CaMg2Sb2 (P-3m1) | r2SCAN meta-GGA | elastic constant C13 21.83 GPa | elastic constant C33 74.42 GPa | elastic constant C44 30.26 GPa | Poisson's ratio (Hill average) 0.225 | longitudinal speed of sound in a polycrystal 4.622 km/s | transverse speed of sound in a polycrystal 2.754 km/s [lab value: longitudinal speed of sound 4.33 km/s (polycrystal), transverse speed of sound 2.716 km/s (polycrystal)]
Al2SeS (R3m, No. 160) | PBE+D3 | elastic constant C13 11.42 GPa | elastic constant C33 40.05 GPa | elastic constant C44 9.21 GPa
CdZn5S5Se (P3m1, No. 156) | GGA-PBE | elastic constant C13 37.68 GPa | elastic constant C33 122.2 GPa | elastic constant C44 23.55 GPa | Poisson's ratio (Hill average) 0.307 | longitudinal speed of sound in a polycrystal 4.819 km/s | transverse speed of sound in a polycrystal 2.541 km/s
HfWN2 (P-6m2, No. 187) | GGA-PBE | elastic constant C13 190.3 GPa | elastic constant C33 416.2 GPa | elastic constant C44 144.9 GPa | Poisson's ratio (Hill average) 0.277 | longitudinal speed of sound in a polycrystal 5.795 km/s | transverse speed of sound in a polycrystal 3.220 km/s
InGa3Se3S (P3m1, No. 156) | PBE+D3(BJ) | elastic constant C13 11.35 GPa | elastic constant C33 36.73 GPa | elastic constant C44 10.90 GPa | Poisson's ratio (Hill average) 0.242
PtHg (P4/mmm, No. 123) | r2SCAN meta-GGA | elastic constant C13 143.3 GPa | elastic constant C33 199.2 GPa | elastic constant C44 36.81 GPa | Poisson's ratio (Hill average) 0.400 | longitudinal speed of sound in a polycrystal 3.354 km/s | transverse speed of sound in a polycrystal 1.369 km/s
Al2PAs (R3m, No. 160) | GGA-PBE | elastic constant C13 35.85 GPa | elastic constant C33 150.6 GPa | elastic constant C44 39.25 GPa
InSc4N5 (R-3m, No. 166) | GGA-PBE | elastic constant C13 88.50 GPa | elastic constant C33 387.1 GPa | elastic constant C44 109.1 GPa | Poisson's ratio (Hill average) 0.225 | longitudinal speed of sound in a polycrystal 8.408 km/s | transverse speed of sound in a polycrystal 5.008 km/s
Ru3Rh (P-6m2, No. 187) | GGA-PBE | elastic constant C13 162.7 GPa | elastic constant C33 582.4 GPa | elastic constant C44 140.7 GPa | Poisson's ratio (Hill average) 0.263 | longitudinal speed of sound in a polycrystal 6.525 km/s | transverse speed of sound in a polycrystal 3.700 km/s
MgZn2Se3 (P3m1, No. 156) | r2SCAN meta-GGA | elastic constant C13 35.80 GPa | elastic constant C33 107.6 GPa | elastic constant C44 19.99 GPa
1T-tantalum disulphide | PBE+D3(BJ) | elastic constant C13 12.50 GPa | elastic constant C33 62.89 GPa | elastic constant C44 21.59 GPa | Poisson's ratio (Hill average) 0.193
HgZnS2 (P3m1, No. 156) | DFT-LDA | elastic constant C13 53.06 GPa | elastic constant C33 139.4 GPa | elastic constant C44 21.02 GPa | Poisson's ratio (Hill average) 0.353 | longitudinal speed of sound in a polycrystal 4.038 km/s | transverse speed of sound in a polycrystal 1.925 km/s
KBiO2 (R-3m, No. 166) | GGA-PBE | elastic constant C13 37.05 GPa | elastic constant C33 103.9 GPa | elastic constant C44 30.25 GPa | Poisson's ratio (Hill average) 0.267 | longitudinal speed of sound in a polycrystal 4.256 km/s | transverse speed of sound in a polycrystal 2.400 km/s
Nb2SiC (P4/mmm, No. 123) | GGA-PBE | elastic constant C13 73.82 GPa | elastic constant C33 435.9 GPa | elastic constant C44 74.20 GPa | Poisson's ratio (Hill average) 0.264 | longitudinal speed of sound in a polycrystal 7.210 km/s | transverse speed of sound in a polycrystal 4.086 km/s
Al2AsSb (P3m1) | GGA-PBEsol | elastic constant C13 30.91 GPa | elastic constant C33 127.7 GPa | elastic constant C44 25.77 GPa | Poisson's ratio (Hill average) 0.276 | Vickers hardness (empirical estimate) 4.851 GPa | longitudinal speed of sound in a polycrystal 5.082 km/s
InGaSb2 (R-3m, No. 166) | GGA-PBE | elastic constant C13 48.62 GPa | elastic constant C33 57.31 GPa | elastic constant C44 29.07 GPa | Poisson's ratio (Hill average) 0.380 | longitudinal speed of sound in a polycrystal 3.244 km/s | transverse speed of sound in a polycrystal 1.429 km/s
tungstenite (tungsten(IV) sulfide) (P6_3/mmc, No. 194) | r²SCAN+rVV10 | elastic constant C13 10.05 GPa | elastic constant C33 48.82 GPa | elastic constant C44 16.02 GPa | Poisson's ratio (Hill average) 0.211
CdHgZnS3 (P3m1, No. 156) | GGA-PBE | elastic constant C13 38.26 GPa | elastic constant C33 102.3 GPa | elastic constant C44 17.39 GPa | Poisson's ratio (Hill average) 0.344 | longitudinal speed of sound in a polycrystal 3.899 km/s | transverse speed of sound in a polycrystal 1.902 km/s
SiSn (P6_3/mmc, No. 194) | r2SCAN meta-GGA | elastic constant C13 58.87 GPa | elastic constant C33 120.4 GPa | elastic constant C44 29.97 GPa | Poisson's ratio (Hill average) 0.327 | longitudinal speed of sound in a polycrystal 4.364 km/s | transverse speed of sound in a polycrystal 2.212 km/s
AgCu3O2 (R-3m, No. 166) | r²SCAN+rVV10 | elastic constant C13 86.79 GPa | elastic constant C33 113.2 GPa | elastic constant C44 4.46 GPa | Poisson's ratio (Hill average) 0.452 | longitudinal speed of sound in a polycrystal 3.950 km/s | transverse speed of sound in a polycrystal 1.169 km/s
PbSi5N8 (R-3m) | GGA-PBEsol | elastic constant C13 101.3 GPa | elastic constant C33 524.8 GPa | elastic constant C44 178.1 GPa | Poisson's ratio (Hill average) 0.200 | longitudinal speed of sound in a polycrystal 9.309 km/s | transverse speed of sound in a polycrystal 5.698 km/s
LiYTe2 (R3m, No. 160) | GGA-PBE | elastic constant C13 12.41 GPa | elastic constant C33 22.88 GPa | elastic constant C44 2.12 GPa | Poisson's ratio (Hill average) 0.400 | longitudinal speed of sound in a polycrystal 2.442 km/s | transverse speed of sound in a polycrystal 0.998 km/s
InGaAlP3 (P3m1, No. 156) | GGA-PBEsol | elastic constant C13 42.27 GPa | elastic constant C33 156.1 GPa | elastic constant C44 36.97 GPa | Poisson's ratio (Hill average) 0.271 | Vickers hardness (empirical estimate) 6.341 GPa | longitudinal speed of sound in a polycrystal 5.901 km/s
Zn6SeS2Te3 (P31m, No. 157) | GGA-PBEsol | elastic constant C13 33.87 GPa | elastic constant C33 117.1 GPa | elastic constant C44 21.65 GPa | Poisson's ratio (Hill average) 0.304 | longitudinal speed of sound in a polycrystal 4.205 km/s | transverse speed of sound in a polycrystal 2.232 km/s